MgHgS$_2$ (space group No. 26)
functional: TASK
electron effective mass: 0.28 electron masses

Ca$_2$NiC$_2$ (space group No. 164), (010) surface plane, slab thickness = 6.6 Å
functional: vdW-DF-C09
work function: 2.20 eV

CaGaAlS$_4$ (space group No. 15), $\mathrm{Zn_{Ga}}$ center, substitution level 1/6
functional: LDA
remark: doubtful
net spin moment of the cell: 0.475 μB
largest spin moment on one atom: 0.111 μB

CdZnSSe (space group No. 160), $\mathrm{In_{Cd}}$ center (site 2 of 4), substitution level 1/12
functional: r2SCAN
calculated widest gap near the Fermi level: 0.690 eV
calculated gap between filled and empty levels: 0.000 eV
experiment: Cd0.5Zn0.5S0.5Se0.5 (wurtzite, P63mc): band gap = 2.43 eV (film, 300 K, optical transmission)

WMoGeSi3 (space group Cmcm)
functional: PBEsol
elastic Debye temperature: 625.0 K

CaPd$_3$Bi (space group No. 74), $\mathrm{Pd_{Bi}}^{0}$ center, 30-atom supercell
functional: r2SCAN
mean outward shift of the defect site's first shell of neighbours: -0.019 Å
largest shift of a host atom: 0.241 Å

WMo5Ir4Pt2 (space group Pmm2), neutral W-on-Pt antisite (site 1 of 2), 48-atom cell, from the pure elements
functional: MACE-MPA-0 (machine-learned potential)
formation energy: 1.39 eV

Au$_2$SbTe (space group No. 166)
functional: HSE06
calculated band gap: 0.00 eV

In$_2$Ga$_4$As$_3$Sb$_3$ (space group No. 157), $\mathrm{Al_{In}}$ center, substitution level 1/6
functional: r2SCAN
lattice constant a: 7.354 Å
lattice constant c: 6.994 Å
mean distance from the doped site to its 4 nearest neighbours: 2.566 Å
change in volume per atom: -1.292 %

Cu3AsS4 (space group P-43m), Sn substituting for As, 1 in 4
functional: PET-MAD-S 1.6 (machine-learned potential)
substitution energy: -1.34 eV

NbCo$_2$Cu (space group No. 225)
functional: PBEsol
remark: without LO-TO splitting
highest zone-center phonon: 251 cm⁻¹

MgAsTe$_2$Br (space group No. 12)
functional: AM05
hole mass (harmonic mean over directions): 0.384 m_e

Ag$_6$Al (space group No. 148)
functional: r2SCAN
volume: 16.9 Å³ per atom

NdH2O2Cl (space group No. 11), (010) surface plane, thickness t = 3.8 Å
functional: HSE06
largest spin moment on one atom: 2.881 μB

hafnium digermanide (space group No. 63), $\mathrm{Vac_{Ge}}^{0}$ center (8-fold site), 30-atom cell, Hf-rich growth conditions
functional: rev-vdW-DF2
remark: doubtful: it includes the strain energy of another functional's geometry
formation energy: -0.03 eV

VNbO4 (space group Pmma)
functional: LDA
density of states within about 0.4 eV of the Fermi level: 0.359 states/eV per atom
spin polarisation near the Fermi level: 61.64 %
largest spin moment on one atom: 1.519 μB

W$_2$SnTe$_2$S$_2$Se$_2$ (space group No. 1)
functional: r2SCAN+rVV10
remark: doubtful: it includes the strain energy of another functional's geometry
formation energy: -0.29 eV per atom

BaPtCu (space group No. 187), $\mathrm{Ni_{Pt}}$ center, substitution level 1/8
functional: PBEsol
substitution energy: 1.50 eV

Cr$_2$TeO$_6$ (space group No. 136), (001) surface plane, slab thickness = 13.7 Å
functional: r2SCAN+rVV10
largest spin moment on one atom: 2.568 μB

TaMoSi$_2$C$_4$ (space group No. 156), $\mathrm{Sc_{Mo}}$ center, substitution level 1/4
functional: r2SCAN+SOC
density of states within about 0.4 eV of the Fermi level: 0.332 states/eV per atom

CaMgZn$_2$Al$_2$ (space group No. 164), $\mathrm{Vac_{Zn}}^{0}$ center, 36-atom supercell
functional: LDA
density of states within about 0.4 eV of the Fermi level: 0.400 states/eV per atom

Nb$_8$In (space group No. 139), (110) surface plane, slab thickness = 20.8 Å
functional: r2SCAN
density of states within about 0.2 eV of the Fermi level: 1.054 states/eV per atom

LaCuIn2 (space group Cmcm), (001) surface, 10.9 Å film
functional: PET-OMat-S (machine-learned potential)
surface energy: 0.94 J/m²

ZrSnS4 (space group Cm), sheet, 4 layers
functional: TM
ionization energy: 6.62 eV